Computed values

Compound	Symmetry	System	Method	Remark	Result	experiment
ZrPtIn	F4̄3m, no. 216	-	MS1	-	energy of formation -0.85 eV/atom	-
CsRbCa₂AsSb	P4mm, no. 99	-	HSE06 hybrid DFT	-	calculated band gap 2.12 eV	-
CsK2Rb2F5	C2/m	-3% uniaxial strain along [001]	DFT (PBEsol)	-	volume 21.3 Å³/atom	-
Na₃CuCl₄	I4̄2m, no. 121	-	HSE06 hybrid DFT	-	calculated smallest direct gap 3.685 eV	-
Co2PtNi	I4/mmm	-2% biaxial strain in the (100) plane	r2SCAN meta-GGA	-	net moment 1.27 μB/atom	-
MgTaCu₂	Fm3̄m, no. 225	-	PET-OMAD-S (machine-learned potential)	-	shear modulus (Hill average) 57.76 GPa; Young's modulus (Hill average) 151.6 GPa; elastic constant C11 176.4 GPa; elastic constant C12 113.5 GPa; elastic constant C44 86.72 GPa; Poisson's ratio (Hill average) 0.312	-
Co₂FeGa	P4/mmm, no. 123	-	PBEsol+DMFT	-	largest lasting moment of a d shell in the paramagnet 2.502 μB; largest instantaneous moment of a d shell 2.723 μB	-
MgHg₄Se₄Te	I4̄m2, no. 119	biaxial ε_∥ = +1.2%, (001) plane	HISS+SOC	-	calculated smallest direct gap 0.409 eV; energy relative to the unstrained cell 1.284 meV/atom; mean in-plane stress, positive in tension 0.586 GPa	-
Ga₂Al₃P₄As	Imm2, no. 44	biaxial ε_∥ = +1.2%, (010) plane	r2SCAN meta-GGA	without LO-TO splitting	top optical phonon 461 cm-1	-
LuAu2AgGa2	P-3m1	-	r2SCAN meta-GGA	-	density 12.27 g/cm³; mean distance to the nearest neighbour 2.725 Å; lattice constant a 4.475 Å; lattice constant c 6.367 Å; mean distance from the Lu site to its 14 nearest neighbours 3.100 Å	-
Ga₃AlAsP₃	Pmm2, no. 25	-	DFT (PBEsol)	-	volume 20.8 Å³/atom	-
Ti₅Mo	Cmmm, no. 65	lattice parameters set to V₅Mo values	HSE06 hybrid DFT	without LO-TO splitting	top optical phonon 339 cm-1	-
In₃GaAsP₃	R3m, no. 160	-	DFT (PBEsol)	-	volume 24.7 Å³/atom	-
Hf₃Al₄B₂	R32, no. 155	-	HSE06 hybrid DFT	-	volume 15.2 Å³/atom	-
Al₅C₃N	P6₃mc, no. 186	biaxial ε_∥ = -1%, (0001) plane	r2SCAN meta-GGA	-	volume 11.1 Å³/atom	unstrained Al5C3N (P63mc): volume 11.22 Å³/atom (diffraction)
O	Cmcm	-	HSE06+D3	-	density 2.151 g/cm³; mean distance to the nearest neighbour 1.207 Å; lattice constant a 7.707 Å; lattice constant b 4.277 Å; lattice constant c 2.998 Å; mean distance from the O site to its first shell of neighbours 1.207 Å	O (solid): density 1.568 g/cm³ (0 K)
LaAu₂ZnAl	I4̄m2, no. 119	-	PET-OMat-S (machine-learned potential)	-	shear modulus (Hill average) 16.05 GPa; Young's modulus (Hill average) 45.35 GPa; elastic constant C11 97.25 GPa; elastic constant C12 81.78 GPa; elastic constant C13 78.31 GPa; elastic constant C33 107.2 GPa	-
MgMoRh₂	P4/mmm, no. 123	-	PET-OMAD-S (machine-learned potential)	-	shear modulus (Hill average) 94.33 GPa; Young's modulus (Hill average) 238.7 GPa; elastic constant C11 328.6 GPa; elastic constant C12 78.23 GPa; elastic constant C13 125.5 GPa; elastic constant C33 219.6 GPa	-
MgTa₂O₆	Imm2, no. 44	-	DFT (PBEsol)	without LO-TO splitting	top optical phonon 924 cm-1	-
LiCd₂GaTe₄	I4̄2m, no. 121	at p = 3 GPa	PET-OMat-S+D3(BJ) (machine-learned potential)	-	volume 29.6 Å³/atom	-
SrPdF6	Fm-3m	+1% biaxial strain in the (001) plane	DFT (PBEsol)	without LO-TO splitting	top optical phonon 601 cm-1	-
RuRhInSn	F4̄3m, no. 216	-	rev-vdW-DF2	-	lowest optical phonon at the zone centre (negative if imaginary) 144.4 cm⁻¹	-
TaW₄Ru	P3̄m1, no. 164	-	HISS	-	density of states within about 0.2 eV of the Fermi level 0.468 states/eV per atom	-
Sn3TeSe5	R3	-	DFT-LDA	-	lowest optical phonon at the zone centre (negative if imaginary) 55.66 cm⁻¹	-